Calculated properties

Q: What does GFN1-xTB (tight binding) give for zinc-blende indium monophosphide (ε_biax = +2.4% in the (001) plane)?
A: The lowest optical phonon at the zone centre (negative if imaginary) is 319.9 cm⁻¹.

Experimentally, GaAs (F-43m) has a shear modulus of 47 GPa (polycrystal, 298 K) and a Young's modulus of 116 GPa.
Task: estimate the LDA result for wurtzite GaAs in P63mc.
Answer: shear modulus (Hill average) 44.33 GPa and Young's modulus (Hill average) 110.7 GPa

Measurements on unstrained Ga (Cmce) find a highest zone-centre phonon of 246 cm⁻¹ (Raman scattering).
Task: estimate the PBEsol result for elemental gallium-I (uniaxial strain ∥ [010]: -2%) (remark: without LO-TO splitting).
Answer: highest zone-center phonon 237 cm⁻¹

Task: estimate the LDA result for Br5Cs3Mg in I4/mcm, #140.
Answer: volume 36 Å³ per atom

Q: What does r²SCAN give for WMoN2 in Pmm2 (-0.75% uniaxial strain along [100])?
A: The volume is 10 Å³ per atom.

Task: estimate the optB86b-vdW result for SeS (selenium monosulfide) in P1, #1 (ordered P1 structure with 67% unlike-atom pairs) (remark: doubtful: it includes the strain energy of another functional's geometry).
Answer: formation energy 0.0 eV per atom

Task: estimate the PET-OMat-S (machine-learned potential) result for In5Sb4Bi in Imm2 (-0.75% biaxial strain in the (001) plane).
Answer: energy relative to the unstrained cell 0.516 meV/atom and mean in-plane stress, positive in tension -0.301 GPa

Q: What does PET-OMat-S (machine-learned potential) give for PtPdGeSi in Pm?
A: The volume is 16 Å³ per atom.

When unstrained SiC (P63mc) is measured, the volume is 10.34 Å³/atom (diffraction).
Q: What does PBE give for 2H-carborundum (ε_biax = +1% in the (0001) plane)?
A: The volume is 11 Å³ per atom.

Q: What does PBE+D3(BJ) give for As8Se9 in R-3m, #166 (at the lattice parameters of As8Te9)?
A: The mean distance to the nearest neighbour is 2.722 Å and the mean distance from the Se site to its first shell of neighbours is 2.852 Å.

As measured, AlAs (F-43m) has a volume of 22.67 Å³/atom (diffraction).
Task: estimate the PBEsol result for rock-salt aluminium arsenide in Fm-3m, #225.
Answer: volume 18 Å³ per atom

Q: What does PET-OMat-S (machine-learned potential) give for CoRuSi6Ti in I4mm, #107?
A: The lowest optical phonon at the zone centre (negative if imaginary) is 133.1 cm⁻¹.

Task: estimate the PBEsol result for cubic BiRb3 (uniaxial strain ∥ [110]: -1.6%).
Answer: energy relative to the unstrained cell 0.459 meV/atom and uniaxial stress, positive in tension -0.195 GPa

Q: What does PBE+U give for CoCr4O8Zn in F-43m, #216?
A: The formation energy is -2.2 eV per atom.

Task: estimate the PET-OMat-S (machine-learned potential) result for Ag2Al5Co in P-3m1, #164 (uniaxial strain ∥ [0001]: +0.8%).
Answer: volume 16 Å³ per atom

Q: What does r²SCAN give for AlLa2O6Ru in P4/mmm, #123?
A: The formation energy is -3.0 eV per atom.